beta-N4Si3; rVV10 (remark: doubtful: it includes the strain energy of another functional's geometry); E_f: -1.14 eV per atom [measured: formation enthalpy = -828 kJ/mol, or -1.226 eV/atom (powder, 298.15 K, fluorine combustion calorimetry)]
AgAlO8Pt3 [R3m, #160]; DFT (PBEsol); E_f: -0.83 eV per atom